Calculated properties

## CrMn2Ni (Fm-3m)
LDA results
remark: doubtful
magnetization M: 0.93 μB per atom

## Fe2Zn2OS3 (C222)
PBEsol results
magnetization M: 0.00 μB per atom

## AuNiO2 (R-3m)
HISS results
remark: doubtful: the cell isn't fully relaxed
magnetization M: 0.40 μB per atom

## B19 TiAu (Pmma), +1% (001) biaxial strain
r2SCAN results
magnetization M: 0.58 μB per atom

## FeNbO4 (Cmmm)
PBEsol results
remark: not the ground state
magnetization M: 0.81 μB per atom

## CuSeO3 (P-1), pressurized to 2 GPa
r²SCAN+D3(BJ) results
remark: not the ground state
magnetization M: 0.20 μB per atom
measured: CuSeO3 (Pnma) at ambient pressure: saturation moment per atom = 0.14 μB (powder, magnetometry)

## FeB (Cmcm), [100], [001] shear strain component = +2.25%
LDA results
magnetization M: 0.68 μB per atom
measured: unstrained FeB (FeB type, Pnma): saturation moment per atom = 0.56 μB (bulk magnetic measurements)

## GdHBr2 (P63/mmc), on the lattice of ErHBr2
LDA+U results
magnetization M: 1.75 μB per atom

## Co2AlGe (P4/mmm)
GAM results
magnetization M: 0.32 μB per atom

## Gd3RbK2S6 (C2/m)
PBEsol+SOC results
magnetization M: 1.74 μB per atom

## RbGdIn2I6 (R3)
HSE06 results
magnetization M: 0.70 μB per atom

## Fr2Mn2BrCl5 (Amm2)
r²SCAN+rVV10 results
remark: not the ground state
magnetization M: 1.00 μB per atom

## VIrO4 (Cmmm), lattice parameters set to RuIrO4 values
TPSS results
magnetization M: 0.13 μB per atom

## CdCo3Ge2 (P6/mmm)
r²SCAN+rVV10 results
magnetization M: 0.54 μB per atom

## ordered Pt4NiZn0.5Hg0.5 (I4/mmm)
vdW-DF2 results
magnetization M: 0.25 μB per atom

## alpha-O (C2/m), pressurized to 4.5 GPa
r2SCAN results
magnetization M: 1.00 μB per atom

## NiCu (I41/amd), lattice parameters set to AuCu values
BLYP results
magnetization M: 0.25 μB per atom

## ScFePt2 (C2/m)
HSE06 results
magnetization M: 0.76 μB per atom

## Fe2Zn3 (P-3m1)
HSE06 results
magnetization M: 1.07 μB per atom

## SrMn2Bi2 (I4/mmm), pressurized to 0.5 GPa
PBEsol results
magnetization M: 0.00 μB per atom

## 1T-VSe2 (P-3m1), [1-100], [11-20] shear strain component = +4.5%
HSE06+D3(BJ) results
remark: doubtful: the cells may be in different spin or electronic states, so their differences needn't come from the stated change
magnetization M: 0.38 μB per atom

## YMn2Si2 (I4/mmm)
PBEsol results
magnetization M: 0.68 μB per atom

## Fe9Sn2Si (Immm)
MVS results
magnetization M: 1.84 μB per atom

## Ga2FeAsS3 (Cm), lattice parameters set to Ga2AlAsS3 values
r2SCAN results
magnetization M: 0.71 μB per atom

## YCo2SiP (I4mm)
WC results
magnetization M: 0.20 μB per atom

## FeNi3S4 (P-43m)
r2SCAN results
remark: doubtful
magnetization M: 0.02 μB per atom

## beta-Co2As2O7 (C2/m), at 10 GPa
HSE06 results
magnetization M: 0.55 μB per atom

## YFe2S3 (P-3m1)
PBEsol+SOC results
remark: not the ground state
magnetization M: 1.16 μB per atom

## GdCuMnGe2 (I-4m2), -3.6% (100) biaxial strain
r2SCAN results
magnetization M: 2.17 μB per atom

## Co3Ga2Ge (Cmmm), +3.6% shear strain between [100] and [001]
r2SCAN results
magnetization M: 0.32 μB per atom

## NiSnO3 (R-3), uniaxially strained by -2.25% along [11-20], zero transverse strain
r²SCAN+rVV10 results
magnetization M: 0.40 μB per atom

## PtNi5 (P-6m2), -0.75% (0001) biaxial strain
PBEsol results
magnetization M: 0.60 μB per atom